DFT results

[DFT (LDA)] PdNiGeSi (P21), (001) surface, 16.7 Å film: density of states within about 0.2 eV of the Fermi level = 0.412 states/eV per atom
[DFT-PBEsol] RbCuO (I4/mmm, #139), Mn at the Cu position (MnCu), 1/12 substitution (remark: doubtful): largest spin moment on one atom = 3.687 μB
[DFT-PBEsol] ordered ZnTe0.75S0.25 (P-43m, #215), neutral Zn monovacancy (VZn), 32-atom simulation cell (remark: doubtful: the moment doesn't fit the electron count, so bands are partly filled on this k-mesh): net spin moment of the cell = 0.880 μB, largest spin moment on one atom = 0.089 μB
[DFT-PBE] TaNb2P3 (C2, #5): shear modulus (Hill average) = 113.8 GPa, Young's modulus (Hill average) = 285.6 GPa, Poisson's ratio (Hill average) = 0.255
[vdW-DF-cx] Fe2CoPt (Pmm2, #25): density of states within about 0.4 eV of the Fermi level = 0.752 states/eV per atom, spin polarisation near the Fermi level = -52.09 %, largest spin moment on one atom = 2.850 μB
[GFN1-xTB (tight binding)] TiW2ReS8 (Pmm2) (remark: doubtful: it relaxed to a cell whose proportions differ from the given one's by over 8%): volume = 17 Å³/atom
[PBE+D3] (10-10)-oriented wurtzite gallium phosphide surface, 13.3 Å thick film: electron affinity = 3.7 eV; vs experiment: GaP (F-43m): electron affinity = 4 eV (300 K)
[PW91] TiNbGe2 (Cmmm, #65): density of states within about 0.2 eV of the Fermi level = 0.583 states/eV per atom
[SevenNet-l3i5 (machine-learned potential)] Zn5Se4Te (I-4m2), (100) surface, 6.1 Å film: surface energy = 0.3 J/m2
[PBE+D3] gallium(II) sulfide, neutral S on the Ga site (SGa) in a sheet, 36-atom simulation cell (remark: doubtful): ionization energy = 5.9 eV
[DFT-r2SCAN] ordered In0.75Ga0.25Te (P-1, #2), Zn at the In position (ZnIn) (site 1 of 2), 1/12 substitution: density of states within about 0.4 eV of the Fermi level = 0.372 states/eV per atom
[PBE+D3] SnSSe (Cm, #8), freestanding sheet, 2 layers thick (remark: doubtful): ionization energy = 6.1 eV
[DFT (LDA)] Hf4TiS10 (C2/m) (remark: doubtful: it includes the strain energy of another functional's geometry): formation energy = -1.7 eV/atom
[r²SCAN+rVV10] (11-20)-oriented magnesium metasilicate surface (R3c, #161), 9.7 Å thick film: ionization energy = 6.8 eV
[EAM (force field)] Fe3CoPdNi (Amm2, #38): lowest optical phonon at the zone centre (negative if imaginary) = 138.8 cm⁻¹
[DFT-r2SCAN] Cu4BiSb3S8 (Pm, #6): formation energy = -0.3 eV/atom
[AM05] willemite-II silicon nitride (I-43d, #220), O at the N position (ON), 1/16 substitution (remark: doubtful): net spin moment of the cell = 0.291 μB, largest spin moment on one atom = 0.014 μB
[MACE-MPA-0 (machine-learned potential)] CuAu-ordered Ga0.5Al0.5N (P-4m2, #115), S at the N position (SN), 1/16 substitution: substitution energy = 1.5 eV
[rev-vdW-DF2] SnGe7Se5Te2S (Pm, #6): mean electron effective mass = 0.23 m_e
[DFT-PBE] ordered BaSe0.5S1.5 (P1, #1): density = 4.021 g/cm³, mean distance to the nearest neighbour = 2.529 Å, lattice constant a = 4.856 Å, lattice constant b = 5.264 Å, lattice constant c = 8.450 Å, mean distance from S to its nearest neighbour = 2.179 Å
[DFT-HSE06] Sn2Sb2SeTe4 (Cm), (010) surface, 12.2 Å film: ionization energy = 4.5 eV
[DFT-PBE] chalcopyrite copper gallium diselenide (I-42d, #122): volume = 23 Å³/atom; vs experiment: volume = 21.76 Å³/atom (293 K, diffraction)
[DFT-PBE] ZrTiNbN3 (Imm2): density of states within about 0.4 eV of the Fermi level = 0.422 states/eV per atom
[DFT (LDA)] beta-indium monoselenide (P63/mmc, #194), freestanding sheet, 2 layers thick: ionization energy = 5.7 eV